Gd5Si3 (P63/mcm): theory against experiment

Volume
- lab: 25.19 Å³/atom (diffraction)
- calculated, DFT-PBE: 25.52 Å³/atom
- calculated, DFT (r2SCAN): 25.56 Å³/atom
- calculated, revPBE: 26.08 Å³/atom
- calculated, MACE-MPA-0 (a learned potential that was trained on PBE), at its own relaxed structure and not DFT's: 25.37 Å³/atom
- calculated, r2SCAN0: 25.72 Å³/atom
- calculated, vdW-DF-cx: 24.68 Å³/atom
- calculated, BEEF-vdW: 25.79 Å³/atom
- calculated, DFT (LDA): 23.47 Å³/atom
- calculated, hybrid DFT (HSE06): 25.65 Å³/atom
- calculated, PET-OMat (a learned potential that was trained on PBE), at its own relaxed structure and not DFT's: 25.22 Å³/atom
- calculated, DFT-PBEsol: 24.46 Å³/atom
- calculated, PBE0: 25.63 Å³/atom
- calculated, r2SCAN+rVV10: 25.25 Å³/atom
- calculated, optB88-vdW: 25.4 Å³/atom

Lattice constant c
- lab: 6.421 Å (diffraction)
- calculated, optB86b-vdW: 6.344 Å
- calculated, hybrid DFT (HSE06): 6.378 Å
- calculated, optB88-vdW: 6.409 Å
- calculated, r2SCAN+D3: 6.307 Å
- calculated, r2SCAN+D4: 6.335 Å
- calculated, DFT-PBEsol: 6.266 Å
- calculated, HSE06+D3: 6.2 Å
- calculated, DFT-PBE: 6.395 Å
- calculated, BEEF-vdW: 6.401 Å
- calculated, PBE0: 6.388 Å
- calculated, LAK: 6.459 Å
- calculated, DFT (r2SCAN): 6.364 Å
- calculated, vdW-DF2: 6.663 Å
- calculated, rev-vdW-DF2: 6.358 Å

Lattice constant a
- lab: 8.51 Å (Mn5Si3 type)
- lab: 8.513 Å (diffraction)
- calculated, r2SCANh: 8.622 Å
- calculated, DFT-PBE: 8.587 Å
- calculated, rev-vdW-DF2: 8.532 Å
- calculated, r2SCAN+rVV10: 8.588 Å
- calculated, vdW-DF3-opt2: 8.523 Å
- calculated, revPBE: 8.646 Å
- calculated, DFT-PBEsol: 8.486 Å
- calculated, optB86b-vdW: 8.528 Å
- calculated, PBE0: 8.61 Å
- calculated, DFT (r2SCAN): 8.612 Å
- calculated, hybrid DFT (HSE06): 8.619 Å
- calculated, r2SCAN+D4: 8.591 Å
- calculated, r2SCAN0: 8.625 Å
- calculated, rVV10: 8.599 Å

Density
- lab: 7.212 g/cm³ (X-ray)
- calculated, DFT (r2SCAN): 7.07 g/cm³